tavorite-type Fe(SO4)F (C2/c): calculated and measured properties

Curie-Weiss temperature. Calculations give -258 K with r²SCAN+U. In the lab it is -194 K (fitted from 200 to 300 K, from the magnetic susceptibility, on a powder).

Néel temperature. Calculations give 114 K with r²SCAN+U. Experiment gives 100 K (by magnetic susceptibility).